Compound & Symmetry & System & expt. & Theory & Result \\
\hline
Pt$_{2}$B & P6$_{3}$/mmc & - & - & r2SCAN meta-GGA & calculated electronic band gap 0.00 eV \\
TiVTc$_{2}$ & Fm$\bar{3}$m & spin-orbit: if heavy & - & r²SCAN with the coupling to phonons & γ (r2SCAN, with SOC correction if any) 9.15 mJ/(mol K²) \\
AlGeO$_{3}$ & C2/m & - & - & G0W0 with spin-orbit coupling & calculated electronic band gap 7.05 eV \\
Zr$_{12}$O$_{23}$ & P1 & - & - & r2SCAN meta-GGA & total magnetic moment per atom 0.00 Bohr magnetons per atom \\
HfSnS2 & P63/mmc & - & - & r²SCAN+rVV10 & bulk modulus K 67 GPa \\
Li$_{12}$MgZn$_{12}$Ga$_{4}$Ge$_{16}$ & I$\bar{4}$3m & - & - & r2SCAN meta-GGA & total magnetic moment per atom 0.00 Bohr magnetons per atom \\
CsRbLuGaO$_{4}$(112) surface & I$\bar{4}$ & - & - & r2SCAN meta-GGA & surface energy per unit area 0.81 J m⁻² \\
ordered Hg$_{0.5}$Zn$_{0.5}$Ga$_{2}$O$_{4}$ & F$\bar{4}$3m & - & - & r2SCAN meta-GGA & shear modulus μ 61 GPa; Young's modulus E 165 GPa \\
MgZn$_{2}$BeTe$_{4}$ & I$\bar{4}$ & - & - & r2SCAN meta-GGA & total magnetic moment per atom 0.00 Bohr magnetons per atom \\
LiH & P63/mmc & - & LiH (Fm-3m): volume 8.16 Å³/atom (diffraction) & r2SCAN meta-GGA & volume per atom 9.3 A^3/atom \\
PaTa$_{2}$B$_{3}$O$_{12}$ & I4$_{1}$/amd & - & - & r2SCAN meta-GGA & bulk modulus K 257 GPa \\
lanthanum copper oxysulfide & P4/nmm & - & - & r2SCAN meta-GGA & bulk modulus K 91 GPa \\
BiGaO$_{3}$ & Pmc2$_{1}$ & - & - & r2SCAN meta-GGA & shear modulus μ 57 GPa; Young's modulus E 145 GPa \\
ordered CuAlTe$_{1.5}$Se$_{0.5}$ & Fmm2 & - & - & r²SCAN+rVV10 & formation enthalpy -0.46 eV per atom \\
NaCuIn$_{2}$Te$_{4}$ & I$\bar{4}$2m & - & - & r²SCAN+rVV10 & bulk modulus K 38 GPa \\
Mg$_{2}$NiBeGe$_{2}$(113) surface & P$\bar{4}$m2 & spin polarisation off & - & r2SCAN meta-GGA & work function 4.20 eV \\